DFT results

KNaNi₂O₄ (P1) by r2SCAN+U => compression modulus 58 GPa
Ti₄NbO₅ (C2/m) by r²SCAN => compression modulus 201 GPa
Pt2Se3S (P-3m1) by r2SCAN+rVV10 => compression modulus 46 GPa
Ba2V2O5 (P4/mmm) by r²SCAN => compression modulus 128 GPa
NiAl2O4 (Imma) by r2SCAN+U+rVV10 => compression modulus 230 GPa
TlTe₃ (Im3̄m) by r2SCAN+rVV10 => compression modulus 47 GPa
Cu₂O₃ (copper(III) oxide) (R3̄c) by r2SCAN+U => compression modulus 204 GPa
ThSi2-type barium digermanide by r²SCAN => compression modulus 44 GPa
SnWMo2O8 (Cm) by r²SCAN => compression modulus 202 GPa
BaSnO₂S (P4/mmm) by r2SCAN+rVV10 => compression modulus 108 GPa
monoclinic lutetium oxide (C2/m) by r²SCAN => compression modulus 171 GPa; vs lab value: Lu2O3 (Ia-3): bulk modulus = 144 GPa (powder, equation of state)
Th3Sn2S3 (I4/mmm) by r2SCAN+rVV10 => compression modulus 97 GPa